[DFT (PBEsol)] tetragonal potassium antimony hexafluoride in P42/mcm: cell volume per atom = 16.9 Å3/atom
[DFT (PBEsol)] trigonal Cr2WHfN4 in P3m1 (remark: doubtful): cell volume per atom = 9.3 Å3/atom
[DFT (PBE)] BaCrO2 in P4/mmm: cell volume per atom = 15.7 Å3/atom
[DFT (PBEsol)] rhombohedral RbGeI3 in R3m, -3% biaxial strain in the (10-10) plane: cell volume per atom = 37.9 Å3/atom; vs expt.: unstrained RbGeI3 (Pm-3m): volume 43.07 Å³/atom (diffraction)
[MEAM (force field)] hcp elemental magnesium, P = 1 GPa: cell volume per atom = 22.6 Å3/atom; vs expt.: Mg (P63/mmc) at ambient pressure: volume 23.24 Å³/atom (diffraction)
[SevenNet-l3i5+D3(BJ) (machine-learned potential)] trigonal ordered WS1.5Te0.5 in P3m1, under uniaxial strain of -2.4% in the [1-100] direction: cell volume per atom = 18.9 Å3/atom
[DFT (PBEsol)] monoclinic ordered Al0.5Ga0.5P0.25As0.75 in Pm: cell volume per atom = 22.1 Å3/atom
[r2SCAN meta-GGA] orthorhombic LiZrNbAg in Pmm2, (100)-plane biaxial strain: +2%: cell volume per atom = 18.6 Å3/atom
[DFT (PBE)] trigonal ordered Si0.5Ge0.5 in P3m1: cell volume per atom = 22.1 Å3/atom
[SevenNet-l3i5+D3(BJ) (machine-learned potential)] hexagonal ordered Hg0.5Zn0.5Se in P63mc: cell volume per atom = 26.0 Å3/atom
[MACE-MPA-0 (machine-learned potential)] orthorhombic ruthenium diboride: cell volume per atom = 8.9 Å3/atom; vs expt.: volume 8.97 Å³/atom (diffraction)
[DFT-LDA] orthorhombic TaOSe in Cmmm: cell volume per atom = 15.9 Å3/atom
[PET-OMat-S (machine-learned potential)] BaSnN2C2S2Cl2 in Pm, -1.6% biaxial strain in the (001) plane: cell volume per atom = 23.7 Å3/atom
[DFT (PBEsol)] rhombohedral ordered Sc0.5Ga0.5N in R-3m: cell volume per atom = 10.3 Å3/atom
[DFT (PBE)] orthorhombic lead(II) titanate in Amm2: cell volume per atom = 13.1 Å3/atom; vs expt.: PbTiO3 (P4mm): volume 12.68 Å³/atom (298 K, diffraction)
[PET-MAD-S 1.6 (machine-learned potential)] Sn3SiGe4 in P-43m, +1.6% biaxial strain in the (001) plane: cell volume per atom = 27.3 Å3/atom
[PET-OMAD-S (machine-learned potential)] YNi4B in P6/mmm, +1.2% biaxial strain in the (10-10) plane: cell volume per atom = 12.1 Å3/atom
[PET-MAD-S 1.6 (machine-learned potential)] orthorhombic Hf3N2O3 in Cmcm, under uniaxial strain of -1.5% in the [100] direction: cell volume per atom = 13.9 Å3/atom
[DFT (PBEsol)] Ca2Hf2SiCl5 in Immm: cell volume per atom = 22.2 Å3/atom
[PET-OMat-S (machine-learned potential)] monoclinic Be5Fe2Al4 in C2/m: cell volume per atom = 11.3 Å3/atom
[DFT (PBEsol)] trigonal RuNbN2 in P3m1, P = 10 GPa: cell volume per atom = 11.2 Å3/atom
[r2SCAN meta-GGA] orthorhombic Al3B3N5Sb in Amm2: cell volume per atom = 13.6 Å3/atom
[DFT-LDA] 2H-stannic sulfide in P-3m1: cell volume per atom = 21.7 Å3/atom
[r2SCAN meta-GGA] Au4Cu2Pd3Sb3 in P3m1: cell volume per atom = 20.4 Å3/atom
[PET-MAD-S 1.6+D3(BJ) (machine-learned potential)] tetragonal ordered Ga0.6Al0.4Sb in I-4m2: cell volume per atom = 28.7 Å3/atom
[MACE-MPA-0 (machine-learned potential)] rhombohedral Hf5CN4 in R-3m, (0001)-plane biaxial strain: -1.5%: cell volume per atom = 11.6 Å3/atom
[DFT (PBEsol)] tetragonal TaWCo6 in P4/mmm: cell volume per atom = 11.4 Å3/atom
[DFT (PBEsol)] hexagonal Mn3Ni3AsP2 in P-6, (0001)-plane biaxial strain: +2.4%: cell volume per atom = 11.6 Å3/atom
[PBE+U] trigonal NaCdCrF6 in P-31c: cell volume per atom = 13.8 Å3/atom
[DFT-LDA] HfZrO4 in P-4m2: cell volume per atom = 10.7 Å3/atom
[PET-MAD-S 1.6 (machine-learned potential)] rhombohedral magnesium germanium nitride in R-3m: cell volume per atom = 9.3 Å3/atom
[PET-MAD-S 1.6 (machine-learned potential)] rock-salt stannous selenide in Fm-3m: cell volume per atom = 27.4 Å3/atom; vs expt.: volume 27.27 Å³/atom (diffraction)